| Crystal | Space group | System | measured | Method | Remark | Result |
|---|---|---|---|---|---|---|
| InScN2 | P4/mmm | - | - | GGA-PBEsol | without LO-TO splitting | highest Γ-point phonon frequency 510 cm^-1 |
| monoclinic Mg3N2O8 | P2_1/c, no. 14 | -1% uniaxial strain along [001] | - | PET-OMAD-S (machine-learned potential) | - | energy relative to the unstrained structure 0.336 meV atom⁻¹; axial stress under uniaxial loading (tensile positive) -1.052 GPa |
| rhombohedral Rb2LiFeF6 | R-3m, no. 166 | - | - | PBE+U | - | formation energy per atom -2.98 eV/atom |
| cubic cerium hexaboride | Pm-3m, no. 221 | +0.5% uniaxial strain along [111] | unstrained CeB6 (Pm-3m): volume = 10.16 Å³/atom (338 K, diffraction) | GGA-PBE | - | atomic volume 10.0 Å3/atom |
| rhombohedral ordered Ge0.75Si0.25 | R-3m, no. 166 | +1% biaxial strain in the (0001) plane | - | GFN1-xTB (tight binding) | without LO-TO splitting | highest Γ-point phonon frequency 377 cm^-1 |
| monoclinic ordered MoS0.25Se0.25Te1.5 | Pm, no. 6 | +1% uniaxial strain along [010], other dimensions held | - | r2SCAN+D3(BJ) | - | calculated energy band gap 0.39 eV |
| rhombohedral ordered Ge0.4Si0.6 | R-3m, no. 166 | - | - | DFT-LDA | - | atomic volume 20.4 Å3/atom |
| monoclinic Mn4FeVO8 | C2/m, no. 12 | - | - | PBE+U | - | magnetic moment per atom 0.29 μB per atom |
| cubic zirconium oxysulfide | - | -0.75% uniaxial strain along [111] | unstrained ZrOS (cubic, P213): a = 5.7 Å, density = 4.87 g/cm³ | GGA-PBE | - | a 5.744 Å; mass density 4.881 g/cm³; mean nearest-neighbour distance 2.259 Å; minimum first-shell distance around O 2.091 Å; longest O bond length in the first coordination shell 2.100 Å; average transverse strain 0.244 % |
| tetragonal Ba2RuTaO6 | P4/mmm, no. 123 | - | - | MACE-MPA-0 (machine-learned potential) | - | formation energy per atom -2.55 eV/atom |
| monoclinic ordered InGa0.5Al0.5O3 | Cm, no. 8 | +1.12% shear strain between [100] and [010] | - | optB88-vdW | doubtful: the differences between the cells may be largely numerical noise or rounding | electron band mass 0.25 m_e |
| monoclinic TiTaC2 | P2/m, no. 10 | +1.5% uniaxial strain along [001] | - | GGA-PBEsol | - | atomic volume 10.5 Å3/atom |
| Mg3Zn4O7 | Cm | Cm order with 48% unlike pairs | - | MACE-MPA-0 (machine-learned potential) | - | formation energy per atom -2.08 eV/atom |
| tetragonal ordered In0.5Al0.5P | P-4m2, no. 115 | +1% uniaxial strain along [001] | In0.5Al0.5P (zincblende random alloy, F-43m): smallest direct gap = 2.6 eV (film, low-temperature optical absorption) | GGA-PBEsol | - | calculated energy band gap 1.46 eV |
| Y2GaN3 | I4/mmm | - | - | GGA-PBE | - | electron band mass 0.25 m_e |
| monoclinic Sr2YInTe5 | P2_1, no. 4 | on the lattice of Ba2YInTe5 | - | HSE06@PBE | - | calculated direct gap Eg,dir 1.361 eV |
| tetragonal europium(II) hydride | P4_2/mnm, no. 136 | - | - | MACE-MPA-0 (machine-learned potential) | - | ΔE relative to Pnma 188.6 meV atom⁻¹ |
| CaCu5-type GdCu5 | - | +1% uniaxial strain along [11-20] | unstrained GdCu5 (P6/mmm): volume = 14.93 Å³/atom (diffraction) | GGA-PBEsol | - | atomic volume 14.5 Å3/atom |
| orthorhombic Mn2FePt3 | Cmmm, no. 65 | - | - | DFT-LDA | doubtful | magnetic moment per atom 1.46 μB per atom |
| trigonal Ge2Si | P3m1, no. 156 | - | - | HSE | - | calculated direct gap Eg,dir 1.457 eV |
| β-strontium bromide | - | - | - | GGA-PBEsol | - | Poisson's ratio (Voigt–Reuss–Hill average) 0.340; isotropic aggregate VP 3.339 km s⁻¹; vt (polycrystal) 1.643 km s⁻¹; Debye temperature derived from elastic moduli 172.0 K |
| BiF3 | Fm-3m | started as P-43m | formation enthalpy = -904 kJ/mol (cubic) | DFT-LDA | - | formation energy per atom -2.33 eV/atom |
| cubic CoNi3Cu8 | Pm-3m, no. 221 | - | - | PW91 | - | magnetic moment per atom 0.14 μB per atom |
| tetragonal ordered Hf0.75Zr0.25O2 | I-42m, no. 121 | - | - | GGA-PBE | - | electron band mass 0.88 m_e |
| monoclinic PbGeSiO6 | P2, no. 3 | - | - | HSE06@PBE | - | calculated energy band gap 3.31 eV |
| tetragonal ordered KAgSe0.5Te0.5 | P4mm, no. 99 | +2% biaxial strain in the (001) plane, other dimensions held | - | PET-OMat-S (machine-learned potential) | - | minimum optical phonon frequency ω_min at the Γ point (imaginary modes negative) 13.63 cm^-1 |
| TiSSe | - | sheet, +2.4% uniaxial strain in its plane, at right angles to a shortest lattice vector | - | LDA+SOC | - | vacuum work function 5.72 eV |
| trigonal Al3PAs2 | P3m1, no. 156 | -2.4% biaxial strain in the (0001) plane | - | r²SCAN | - | atomic volume 21.3 Å3/atom |
| tetragonal ScCu4Al8 | I4/mmm, no. 139 | - | - | PET-MAD-S 1.6 (machine-learned potential) | - | G_VRH 55.50 GPa; Hill Young's modulus EH 141.1 GPa; stiffness matrix element C11 180.1 GPa; stiffness matrix element C12 73.17 GPa; stiffness matrix element C13 59.10 GPa; stiffness matrix element C33 181.8 GPa |
| tetragonal ordered Sn0.2Si0.8C | I-4, no. 82 | - | - | PET-OMat-S (machine-learned potential) | - | bulk modulus B 186 GPa |
| Hf2SnS5Se | - | sheet | - | GGA-PBE | - | mean nearest-neighbour distance 2.558 Å; out-of-plane distance between the outermost atoms 3.282 Å; a 3.681 Å; b lattice parameter 19.23 Å; average distance from the Sn site to its 6 nearest neighbors 2.626 Å |
| rhombohedral ordered Mg0.5Cd0.5S0.5Se0.5 | R3m, no. 160 | - | - | HSE06@PBE | - | calculated energy band gap 1.56 eV |